First-principles data

Within HSE06, Au1 La1 S2 [Pbcm] is found to have a theoretical largest gap near EF of 2.048 eV and a theoretical E_LUMO − E_HOMO of 2.048 eV.
Ni6ZnGa8 [R-3] was studied in PBEsol, where its formation energy from the elements equals -0.43 eV per atom.
Within HISS, the (110) surface of Pb4 S5 Sn1 [I4/m] (6.6-Å-thick slab) is found to have a conduction band minimum below the vacuum level of 3.00 eV.
The (100) surface of Be4 Cd1 Te5 [I-4m2] (4.1-Å-thick slab) was studied in HSE06, where its theoretical bandgap equals 2.66 eV.
Within PBEsol, the (11-20) surface of C4 Hf1 V3 [R-3m] (7.5-Å-thick slab) is found to have a surface energy γ of 3.27 J m⁻².
Within PBEsol, Si substituting for Sb in In5NAs3Sb [R3m] (1 in 4) (remark: doubtful) is found to have a DOS within ~0.4 eV of EF of 0.151 states/eV per atom.
Within r2SCAN, the (11-20) surface of As1 Ga4 In1 Sb4 [R3m] (4.3-Å-thick slab) is found to have an E_vac − E_VBM of 5.14 eV.
Ba2Sr2O3 [Cmm2] was studied in AM05 (remark: doubtful: it includes the strain energy of another functional's geometry), where its E_mix (ref. Ba4O3 and Sr4O3, both P-43m) equals 10.22 meV atom⁻¹.
Within r2SCAN, iodine-site tellurium (site 1 of 2) in I6 K1 Rb1 Sr2 [R3] (1 of 18 replaced) is found to have a net spin magnetic moment per cell of 1 μB and a maximum local spin moment of 0.701 μB.
Within r2SCAN-L, HfCoSi [Pnma] is found to have a DOS within ~0.4 eV of EF of 0.675 states/eV per atom.
Within SevenNet-0 (machine-learned potential), GaAl2N3 [Cc] is found to have a volume of 11.0 Å3/atom.
Within PBEsol, the (11-20) surface of Cr4GeC2As [P-6m2] (4.4 Å film) is found to have a mean distance to the closest neighbouring atom of 2.038 angstrom, a film thickness t from the outermost nuclear positions of 3.691 angstrom and a minimum atomic pair distance r_min of 1.867 angstrom.
C4 Mg3 N8 Zn1 [R-3m] was studied in PBEsol, where its electron effective mass equals 0.64 mₑ.
alpha-SnS [Pnma] was studied in evGW0@PBEsol, where its theoretical largest gap near EF equals 1.231 eV and its theoretical E_LUMO − E_HOMO equals 1.231 eV. Measurements on it find a band gap of 1.07 eV (orthorhombic, ceramic).
The (100) surface of Al1 In1 Sr1 Te4 [P4/nbm] (12.4-Å-thick slab) was studied in PBEsol, where its surface energy γ equals 0.23 J m⁻².
The (001) surface of As1 Ge1 Y2 [Cmcm] (7.9-Å-thick slab) was studied in r2SCAN, where its mean distance to the closest neighbouring atom equals 2.748 angstrom, its film thickness t from the outermost nuclear positions equals 6.290 angstrom and its minimum atomic pair distance r_min equals 2.579 angstrom.
Within BLYP, Co4 Fe6 Ni1 Pt1 [P4mm] is found to have a DOS within ~0.4 eV of EF of 0.954 states/eV per atom, a spin polarization near EF of -70.22 % and a maximum local spin moment of 2.946 μB.
A neutral gold vacancy (site 4 of 7) in Au14 In1 Pd1 [Amm2] (calculated in a cell of 32 atoms) was studied in HSE12s, where its DOS within ~0.4 eV of EF equals 0.225 states/eV per atom.
A neutral gallium vacancy in C1 Ga2 Ru2 Y1 [P4/mmm] (calculated in a cell of 24 atoms) was studied in r2SCAN, where its mean outward NN displacement Δr around the defect equals 0.017 angstrom and its largest displacement of a host atom equals 0.102 angstrom.
Pt2PdSe6 [P-31m] was studied in rev-vdW-DF2, where its formation energy from the elements equals -0.35 eV per atom.
Na3Ag2AuC6 [C2/m] was studied in PBEsol, where its theoretical bandgap equals 0.89 eV.
Palladium-site magnesium in In7 Pd3 [Im-3m] (1 of 12 replaced) was studied in r2SCAN+D3(BJ), where its DOS within ~0.4 eV of EF equals 0.217 states/eV per atom.
Within PBEsol, neutral carbon at an interstitial site in As2 Ba1 Sb1 [C2/m] (calculated in a cell of 32 atoms) is found to have a DOS within ~0.4 eV of EF of 0.213 states/eV per atom.
Gallium-site iron in chalcopyrite copper gallium diselenide (1 of 8 replaced) was studied in DD-PBE0, where its theoretical largest gap near EF equals 0.583 eV, its theoretical E_LUMO − E_HOMO equals 0.583 eV, its net spin magnetic moment per cell equals 4.999 μB and its maximum local spin moment equals 3.582 μB. In experiments on undoped CuGaSe2 (chalcopyrite, I-42d), the band gap is 1.68 eV (300 K).